First-principles data

| Crystal | Space group | System | expt. | Theory | Remark | Result |
|---|---|---|---|---|---|---|
| TaVO5 | Pnma | Zn substituting for V, 1 in 4 | - | PBEsol+U | doubtful: the moment doesn't fit the electron count, so bands are partly filled on this k-mesh | calculated largest gap near EF 1.930 eV; calculated E_gap (HOMO-LUMO) 0.000 eV |
| CdZnSSe | Pm | neutral S vacancy (VS) (site 4 of 4), supercell of 32 atoms | Cd0.5Zn0.5S0.5Se0.5 (wurtzite, P63mc): band gap 2.45 eV (film, 300 K, optical transmission) | DSH | - | calculated largest gap near EF 2.256 eV; calculated E_gap (HOMO-LUMO) 2.256 eV |
| KZnB3O6 | P-1 | Bi replacing Zn (BiZn), 1/4 substitution | - | evGW0@r²SCAN | doubtful | calculated largest gap near EF 3.773 eV |
| lanthanum fluoride molybdate | C2/m | - | - | HSE06 | - | calculated largest gap near EF 5.258 eV; calculated E_gap (HOMO-LUMO) 5.258 eV |
| Pb6SnSSe6 | Cm | neutral Se vacancy (VSe) (site 2 of 6), supercell of 42 atoms | - | HSEsol | - | calculated largest gap near EF 0.446 eV; calculated E_gap (HOMO-LUMO) 0.446 eV |
| Rb2Sb2SSe3 | P1 | Cl replacing Se (ClSe) (site 2 of 3), 1/12 substitution | - | LDA | doubtful | calculated largest gap near EF 0.632 eV |
| double perovskite strontium aluminum tantalate | - | S replacing O (SO), doped with 16.7% sulfur | - | r²SCAN0 | - | calculated largest gap near EF 6.218 eV; calculated E_gap (HOMO-LUMO) 6.218 eV |
| BiGaSe3 | P-1 | neutral Ga vacancy (VGa), supercell of 30 atoms | - | HSE06 | - | calculated largest gap near EF 0.958 eV; calculated E_gap (HOMO-LUMO) 0.142 eV; maximum spin magnetic moment on a single atom 0.320 Bohr magnetons |
| Ca2FeSbO6 | P2_1/c | neutral Fe-on-Ca antisite defect (FeCa), supercell of 40 atoms | - | r²SCAN+rVV10 | not the ground state | calculated largest gap near EF 1.313 eV; calculated E_gap (HOMO-LUMO) 0.119 eV |
| Na2TiGeO5 | P4/nmm | - | - | B1WC | - | calculated largest gap near EF 5.088 eV; calculated E_gap (HOMO-LUMO) 5.088 eV |
| As2SSe2 | C2/m | Sb replacing As (SbAs) (6-fold site), 1/12 substitution | undoped As2SSe2 (amorphous): optical gap 1.62 eV (298 K, photon energy where absorption coefficient is about 8 cm-1, optical transmission) | M06-SX | - | calculated largest gap near EF 1.302 eV; calculated E_gap (HOMO-LUMO) 1.302 eV |
| InAl3P4 | P-4m2 | - | - | HSE06 | - | calculated largest gap near EF 2.073 eV; calculated E_gap (HOMO-LUMO) 2.073 eV |
| antimony selenide iodide | Pnma | Te replacing I (TeI), doped with 8.33% tellurium | undoped SbSeI (Pnma): band gap 1.66 eV | r²SCAN+D3(BJ) | - | calculated largest gap near EF 1.061 eV; calculated E_gap (HOMO-LUMO) 0.259 eV |
| Ba2LaRuO6 | R-3 | - | Ba2LaRuO6 (P-1): ordered moment 1.96 μB (powder, for Ru, neutron diffraction) | HSE12s | not the ground state | calculated largest gap near EF 2.827 eV; calculated E_gap (HOMO-LUMO) 2.827 eV; maximum spin magnetic moment on a single atom 2.004 Bohr magnetons |
| molybdenum trichloride oxide | P2_1/c | Ta replacing Mo (TaMo), 1/8 substitution | - | PBEsol0 | - | calculated largest gap near EF 3.222 eV; calculated E_gap (HOMO-LUMO) 3.222 eV; M_tot per cell 7 Bohr magnetons; maximum spin magnetic moment on a single atom 0.465 Bohr magnetons |
| anticotunnite dilithium oxide | - | - | Li2O (Fm-3m): optical gap 6.6 eV (optical absorption) | HSE06 | - | calculated largest gap near EF 7.485 eV; calculated E_gap (HOMO-LUMO) 7.485 eV |